Crystal; Symmetry; Case; expt.; Method; Result
LaPd2In; No. 194; Sr-on-La substitution (SrLa), 1/8 substitution; -; PBEsol; DOS within ~0.4 eV of EF 0.520 states/eV per atom
Sc2Ni2Sn; No. 127; neutral Sn-on-Ni antisite defect (SnNi), cell size N_atoms = 30; -; PBEsol; DOS within ~0.4 eV of EF 0.608 states/eV per atom
WHfSTe3; -; Ta-on-Hf substitution (TaHf) in a sheet, 25% Ta doping; -; r2SCAN; DOS within ~0.4 eV of EF 0.420 states/eV per atom
HfTa2C3; Immm; B substituting for C (site 2 of 2), 6.67% B; -; LAK; DOS within ~0.4 eV of EF 0.248 states/eV per atom
Ca2CuAl7; No. 99; -; -; vdW-DF-cx; DOS within ~0.4 eV of EF 0.267 states/eV per atom
Pt2STeSe2; No. 156; -; -; r2SCAN+rVV10; DOS within ~0.4 eV of EF 0.267 states/eV per atom
ordered Hf0.5Ti0.5Se2; No. 164; neutral Ti-on-Hf antisite defect (TiHf), cell size N_atoms = 24; -; PBE; DOS within ~0.4 eV of EF 0.253 states/eV per atom
RuVO4; P21/c; -; -; PBEsol; DOS within ~0.4 eV of EF 0.854 states/eV per atom
NbMoTi2Si4; No. 25; Mn-on-Ti substitution (MnTi) (next to 4 Mo and 6 Si), 1/8 substitution; -; r2SCAN+rVV10; "DOS within ~0.4 eV of EF 0.479 states/eV per atom; spin polarization P close to the Fermi level 0.52 %; cell spin magnetic moment 2.416 μ_B; max. atomic spin moment ms 2.802 μ_B"
AuSn4; No. 15; -; -; PBEsol; DOS within ~0.4 eV of EF 0.411 states/eV per atom
NbMoAlC; No. 187; neutral interstitial C (C_i), cell size N_atoms = 32; -; LAK; DOS within ~0.4 eV of EF 0.435 states/eV per atom
AuCu2Bi3; No. 164; Li-on-Cu substitution (LiCu) (next to 2 Au and 6 Bi), 25% Li doping; -; LAK; DOS within ~0.4 eV of EF 0.452 states/eV per atom
CrMo3C2N2; No. 187; neutral C vacancy defect (VC), cell size N_atoms = 32; -; PBEsol; DOS within ~0.4 eV of EF 0.464 states/eV per atom
Co2CuAu3In6; P2/m; -; -; PBE; "DOS within ~0.4 eV of EF 0.500 states/eV per atom; spin polarization P close to the Fermi level -24.70 %; max. atomic spin moment ms 0.978 μ_B; E_mix (ref. CoAuIn2 and CuAuIn2, both Cmmm) -8.154 meV/atom"
TiTaSi2; No. 166; -; -; LAK; DOS within ~0.4 eV of EF 0.506 states/eV per atom
Ru2Rh3CoAl6; No. 47; -; -; PBE; DOS within ~0.4 eV of EF 0.332 states/eV per atom
W2B; I4/mcm; neutral N interstitial, 24-atom cell; -; PBE; DOS within ~0.4 eV of EF 0.515 states/eV per atom
orthorhombic TiNiSi; Pnma; -; -; LDA; DOS within ~0.4 eV of EF 0.561 states/eV per atom
PtPdSi; P31m; neutral Pd vacancy, 27-atom cell; -; r2SCAN; DOS within ~0.4 eV of EF 0.203 states/eV per atom
ordered Al0.25Ga0.75As; No. 221; Cd-on-Al substitution (CdAl), 1/4 substitution; -; PBEsol; DOS within ~0.4 eV of EF 0.490 states/eV per atom
Zr2Ga; I4/mcm; -; -; r2SCAN; DOS within ~0.4 eV of EF 0.919 states/eV per atom
face-centered cubic Ni; -; -; "ordered moment 0.6 μB (for Ni, reduced to saturation at 0 K), plasma energy 4.88 eV (Drude fit by eye to infrared optical constants); Ni (Fm-3m): product of resistivity and mean free path 18.3 10⁻¹⁶ Ω m² (film, 295 K, by Fuchs' model, Fuchs-Sondheimer fit of resistivity against thickness)"; PBEsol; "DOS within ~0.4 eV of EF 1.524 states/eV per atom; spin polarization P close to the Fermi level -65.84 %; max. atomic spin moment ms 0.635 μ_B; unscreened plasma energy averaged over polarisation directions 7.217 eV; direction-averaged resistivity scaling figure of merit (ρ0λ) 3.924 10⁻¹⁶ Ω m²"
SiC; P63/mmc; neutral C vacancy, 36-atom cell; -; GFN1-xTB (tight binding); DOS within ~0.4 eV of EF 0.144 states/eV per atom
211 MAX phase Nb2AlC; -; B-on-C substitution (BC), 25% B doping; -; PBE; DOS within ~0.4 eV of EF 0.375 states/eV per atom